* rock salt CeSb, +2% isotropic strain within the (001) plane: DFT-LDA magnetic moment 0.52 μB per atom; vs measured: unstrained CeSb (field-aligned paramagnetic phase above the 1/3 plateau, Fm-3m): saturation moment per atom = 1 μB (single crystal, SQUID magnetometry)
* TiV2NbO8 (C2/m), +0.8% isotropic strain within the (010) plane: DFT (PBE) calculated E_gap 0.00 eV
* La3Si2 (P4/mbm), -1.5% (110) biaxial strain, out-of-plane dimension fixed: DFT (PBE) near-Fermi-level density of states (DOS, window half-width ≈ 0.2 eV) 1.097 states/eV per atom, E_strained − E_unstrained 5.073 meV per atom, mean in-plane normal stress in the tension-positive convention -2.003 GPa
* TiSSe (P2/m): PBE+D3(BJ) mean Ti-site bond distance (CN = 6) 2.475 angstrom
* SnGeSi (Imm2), +1.6% isotropic strain within the (100) plane: DFT (r2SCAN) calculated E_gap 0.00 eV
* Sn2SSe (R-3m): MACE-MPA-0 (machine-learned potential) lowest optical-branch frequency at the BZ center (negative for an imaginary mode) 15.15 cm^-1
* h-ScN (P63/mmc), under uniaxial strain of -3% in the [0001] direction, other dimensions fixed: PBEsol0 calculated E_gap 2.02 eV; vs measured: unstrained ScN (Fm-3m): band gap = 0.9 eV
* CdSiBi2 (I-42d): DFT (PBE) atomic volume 34.6 Å^3/atom
* ordered Hf0.25Ti0.75Si0.5Ge0.5 (Pm), -2.25% isotropic strain within the (001) plane: RPBE near-Fermi-level density of states (DOS, window half-width ≈ 0.2 eV) 0.339 states/eV per atom
* Cd3Mn2Te5 (R-3m), uniaxial [11-20] strain of +2.25%: DFT (PBEsol) (remark: not the ground state) magnetic moment 0.90 μB per atom
* ordered Ge0.5Si0.5O2 (Cmmm), uniaxial [100] strain of +1.5%: rigid-ion Morse (force field) E_strained − E_unstrained 2.050 meV per atom, applied uniaxial stress (σ > 0 for tension) 4.852 GPa
* CaF2 (P42/mnm), at 2.5 GPa: PET-OMAD-S+D3(BJ) (machine-learned potential) lowest optical-branch frequency at the BZ center (negative for an imaginary mode) -97.78 cm^-1
* ordered Cd0.5Zn0.5S0.875Se0.125 (P3m1): optB88-vdW (remark: doubtful: it includes the strain energy of another functional's geometry) E_f -0.83 eV per atom
* BaAl2TiO6 (R32): SevenNet-l3i5 (machine-learned potential) lowest optical-branch frequency at the BZ center (negative for an imaginary mode) -306.1 cm^-1
* ordered In1.25Al0.75NP (P3m1), +3% (0001) biaxial strain, out-of-plane dimension fixed: PET-OMAD-S+D3(BJ) (machine-learned potential) E_strained − E_unstrained 20.07 meV per atom, mean in-plane normal stress in the tension-positive convention 5.627 GPa
* ordered Ta0.5Nb0.5N (Ama2), -0.8% isotropic strain within the (100) plane: DFT (PBE) atomic volume 10.8 Å^3/atom
* Cr2P (I41/amd), in the Mo2P lattice: DFT (PBE) magnetic moment 1.94 μB per atom
* MnRh2O4 (Fd-3m), +6.75% shear strain between [001] and [110]: DFT (PBE) E_strained − E_unstrained 8.422 meV per atom, τ 3.478 GPa
* Cd5HgS6 (P3m1), [0001]–[11-20] shear strain: +1.12%: GLLB-SC m_h* (harmonic average over directions) 0.417 m_0
* BaPbTi2O6 (P4mm): DFT (PBE) E_f -2.72 eV per atom
* NbWS4 (P-6m2), +1.5% biaxial strain in the (0001) plane: PBE+D3(BJ) (remark: without LO-TO splitting) ω_max(Γ) 410 cm^-1
* ordered GeS0.75Se1.25 (C2), -2% isotropic strain within the (001) plane: DFT (PBE) E_strained − E_unstrained 3.420 meV per atom, mean in-plane normal stress in the tension-positive convention -1.005 GPa
* Zr6GaSn (P-6m2): DFT (PBEsol) (remark: doubtful: the average over energy may be far from the value at the Fermi level itself, and can even change the other way) near-Fermi-level density of states (DOS, window half-width ≈ 0.2 eV) 0.649 states/eV per atom
* Mg2RuMnO6 (P21/c): DFT (r2SCAN) maximum site-projected spin moment 3.560 μ_B